{"formula": "half-Heusler CuMgSb", "xc": "DFT-r2SCAN", "cell volume per atom [Å3/atom]": 19.7, "experimental value": "volume = 19.55 Å³/atom (diffraction)"}
{"formula": "Na3BO3 (trisodium borate)", "sg": "P2_1/c", "xc": "DFT-r2SCAN", "cell volume per atom [Å3/atom]": 11.9, "experimental value": "volume = 12.18 Å³/atom (diffraction)"}
{"formula": "SrAg3F6", "sg": "Cmmm", "xc": "DFT-r2SCAN", "cell volume per atom [Å3/atom]": 16.9}
{"formula": "Zr2PbO2", "sg": "I4/mmm", "xc": "DFT-HSE06", "cell volume per atom [Å3/atom]": 16.1}
{"formula": "CaKAsO4", "sg": "Cmcm", "xc": "DFT-r2SCAN", "cell volume per atom [Å3/atom]": 15.0}
{"formula": "weberite-type NbGd3O7", "sg": "Cmcm", "xc": "DFT-r2SCAN", "cell volume per atom [Å3/atom]": 13.7}
{"formula": "Pt3Pd", "sg": "I4/mmm", "xc": "DFT-r2SCAN", "cell volume per atom [Å3/atom]": 15.2}
{"formula": "Mn2LaGe2", "sg": "I4/mmm", "xc": "DFT-r2SCAN", "cell volume per atom [Å3/atom]": 19.7}
{"formula": "Bi3SbO7", "sg": "P-1", "xc": "r2SCAN+rVV10", "cell volume per atom [Å3/atom]": 14.8, "experimental value": "volume = 14.88 Å³/atom (diffraction)"}
{"formula": "Ga2Ni3Zr", "sg": "P6_3/mmc", "xc": "DFT-r2SCAN", "cell volume per atom [Å3/atom]": 13.6}
{"formula": "Ag2GeO3 (silver metagermanate)", "sg": "P2_12_12_1", "xc": "r2SCAN+rVV10", "cell volume per atom [Å3/atom]": 14.1}
{"formula": "MnTeS", "sg": "P3m1", "xc": "r2SCAN+rVV10", "cell volume per atom [Å3/atom]": 21.8}
{"formula": "Sn5Nb6", "sg": "Immm", "xc": "DFT-r2SCAN", "cell volume per atom [Å3/atom]": 20.1}
{"formula": "Co5U", "sg": "F-43m", "xc": "DFT-r2SCAN", "cell volume per atom [Å3/atom]": 13.1, "experimental value": "Co5U (R-3m): volume = 13.32 Å³/atom (diffraction)"}
{"formula": "InMoZr2", "sg": "Fm-3m", "xc": "DFT-r2SCAN", "cell volume per atom [Å3/atom]": 20.3}
{"formula": "BaTl2O2", "sg": "R-3m", "xc": "DFT-r2SCAN", "cell volume per atom [Å3/atom]": 25.1}
{"formula": "LiSrPO4", "sg": "P61", "xc": "DFT-r2SCAN", "cell volume per atom [Å3/atom]": 12.7}
{"formula": "MoSr3N4", "sg": "Pbca", "xc": "DFT-HSE06", "cell volume per atom [Å3/atom]": 18.4, "experimental value": "volume = 18.28 Å³/atom (diffraction)"}
{"formula": "Fe5Ni4", "sg": "I4/mmm", "xc": "DFT-r2SCAN", "cell volume per atom [Å3/atom]": 11.2}
{"formula": "ZrInSn", "sg": "I41/amd", "xc": "DFT-r2SCAN", "cell volume per atom [Å3/atom]": 22.7}
{"formula": "Rh8Ti", "sg": "I4/mmm", "xc": "DFT-r2SCAN", "cell volume per atom [Å3/atom]": 13.9}
{"formula": "GaZnAsS", "sg": "R3m", "xc": "DFT-r2SCAN", "cell volume per atom [Å3/atom]": 21.3}
{"formula": "MnCoLiO4", "sg": "P4_322", "xc": "DFT-r2SCAN", "cell volume per atom [Å3/atom]": 9.2}
{"formula": "HfW3N4", "sg": "Pm-3m", "xc": "DFT-r2SCAN", "cell volume per atom [Å3/atom]": 10.5}